{"formula": "As1 Cd1 Ga1 S1", "sg": "R3m, no. 160", "xc": "DFT-PBEsol", "lowest optical phonon at the zone centre (negative if imaginary) [cm⁻¹]": 49.15}
{"formula": "Ag3 Co2 Ti3", "sg": "P-62m, no. 189", "case": "in the Ti3Co2Cu3 lattice", "xc": "DFT-PBEsol", "lowest optical phonon at the zone centre (negative if imaginary) [cm⁻¹]": 88.22}
{"formula": "Ba5 In1", "sg": "P4/mmm, no. 123", "case": "(100) plane strained biaxially by +1.2%", "xc": "rev-vdW-DF2", "calculated band gap [eV]": 0.0}
{"formula": "L12 Pt3Cd", "case": "(001) plane strained biaxially by +1.6%", "xc": "DFT-r2SCAN", "volume [Å³/atom]": 16}
{"formula": "Br6 Na2 Pb1 Sr1", "sg": "R3, no. 146", "xc": "DFT-PBEsol", "remark": "without LO-TO splitting", "top optical phonon [cm-1]": 153}
{"formula": "ordered MoSe0.5Te1.5", "sg": "Pm, no. 6", "xc": "HSE06+D3(BJ)", "energy of formation [eV/atom]": -0.4}
{"formula": "Au4 Bi1 In2 Sb1", "sg": "Fmmm, no. 69", "xc": "DFT-PBEsol", "remark": "doubtful", "density of states within about 0.2 eV of the Fermi level [states/eV per atom]": 0.460}
{"formula": "ordered Cs0.5Rb0.5H", "sg": "R3m, no. 160", "xc": "optB88-vdW", "elastic Debye temperature [K]": 170.2}
{"formula": "MgAg2SiS4", "sg": "I-42m", "case": "at 2 GPa", "xc": "DFT-HSE06", "calculated smallest direct gap [eV]": 2.856}
{"formula": "titanium(IV) oxide (anatase)", "xc": "PET-OMat-S+D3(BJ) (machine-learned potential)", "remark": "without LO-TO splitting", "top optical phonon [cm-1]": 619, "expt.": "highest zone-centre phonon 639 cm⁻¹ (anatase, powder, Raman)"}
{"formula": "orthorhombic beryllium silicon nitride", "case": "(001) plane strained biaxially by -0.8%", "xc": "DFT-PBEsol", "remark": "without LO-TO splitting", "top optical phonon [cm-1]": 942}
{"formula": "C1 N2 Ti6 Zr3", "sg": "C2/m, no. 12", "case": "(001) plane strained biaxially by +0.8%", "xc": "TM", "volume [Å³/atom]": 15}
{"formula": "CsLiCdO2", "sg": "P3m1", "xc": "DFT-HSE06", "calculated smallest direct gap [eV]": 2.742}
{"formula": "F6 In1 Ni1", "sg": "R-3, no. 148", "case": "uniaxial strain ε = -1.5% along [0001]", "xc": "N12", "density of states within about 0.2 eV of the Fermi level [states/eV per atom]": 0.517, "spin polarisation near the Fermi level [%]": 100, "largest spin moment on one atom [μB]": 0.790}
{"formula": "Ag1 S1 Se1 Y1", "sg": "P2_1, no. 4", "xc": "DFT-r2SCAN", "lattice constant a [Å]": 4.184, "lattice constant b [Å]": 6.665, "lattice constant c [Å]": 6.666, "density [g/cm³]": 5.500, "mean distance to the nearest neighbour [Å]": 2.668, "β of the conventional cell [°]": 91.06}
{"formula": "Na2NiZnO4", "sg": "P2/m", "xc": "DFT-PBEsol", "volume [Å³/atom]": 10}
{"formula": "Pd2Ag2Al", "sg": "I4/mmm", "case": "+1.5% shear strain between [100] and [001]", "xc": "EAM (force field)", "remark": "doubtful: it relaxed to a cell whose proportions differ from the given one's by over 8%", "lowest optical phonon at the zone centre (negative if imaginary) [cm⁻¹]": 63.18}
{"formula": "Ca2C4N4SeS3", "sg": "P1", "xc": "DFT-r2SCAN", "energy of formation [eV/atom]": -0.5}
{"formula": "Ba2Zn2PSbF2", "sg": "P4mm", "xc": "DFT-r2SCAN", "remark": "doubtful: the gap is so narrow that the bands may be crossed or inverted", "calculated band gap [eV]": 0.1}
{"formula": "Li1 Na1 Sc2 Te4", "sg": "I-4, no. 82", "xc": "r²SCAN+D3(BJ)", "volume [Å³/atom]": 35}
{"formula": "Al2 Mg1 Sr1 Zn1", "sg": "I-4m2, no. 119", "case": "in the SrMgZnGa2 lattice", "xc": "HISS", "density of states within about 0.2 eV of the Fermi level [states/eV per atom]": 0.351}
{"formula": "Ca3 Ga1 In2", "sg": "Cmmm, no. 65", "xc": "PET-MAD-S 1.6 (machine-learned potential)", "shear modulus (Hill average) [GPa]": 19.23, "Young's modulus (Hill average) [GPa]": 49.22, "Poisson's ratio (Hill average)": 0.280, "longitudinal speed of sound in a polycrystal [km/s]": 3.814, "transverse speed of sound in a polycrystal [km/s]": 2.110, "elastic Debye temperature [K]": 233.6}
{"formula": "Al1 Cu4 Pt1", "sg": "F-43m, no. 216", "xc": "EAM (force field)", "bulk modulus [GPa]": 133}
{"formula": "Fe1 Sc1", "sg": "Pm-3m, no. 221", "xc": "DFT-r2SCAN", "density [g/cm³]": 4.915, "mean distance to the nearest neighbour [Å]": 2.807, "lattice constant a [Å]": 3.241, "mean distance from the Fe site to its 8 nearest neighbours [Å]": 2.807}